Simulation summary

Measurements on TiO2 (P42/mnm) find a volume of 10.41 Å³/atom (diffraction). Buckingham (force field) predicts that TiO2 [I4_1/amd] has a cell volume per atom of 25.5 A^3/atom.

EAM (force field) predicts that Al5Ni4Pt [P4/m] (-1% equibiaxial strain in (001)) (remark: doubtful: it relaxed to a cell whose proportions differ from the given one's by over 8%) has a cell volume per atom of 13.6 A^3/atom.

Experimentally, unstrained V2Sr3O8 (R-3m) has a volume of 14.10 Å³/atom (diffraction). PET-OMAD-S+D3(BJ) (machine-learned potential) predicts that V2Sr3O8 [C2] (+0.8% equibiaxial strain in (001)) has a cell volume per atom of 13.6 A^3/atom.

DFT (PBEsol) gives Na2AuCoO4 [Pm] (at 8 GPa) a cell volume per atom of 11.9 A^3/atom.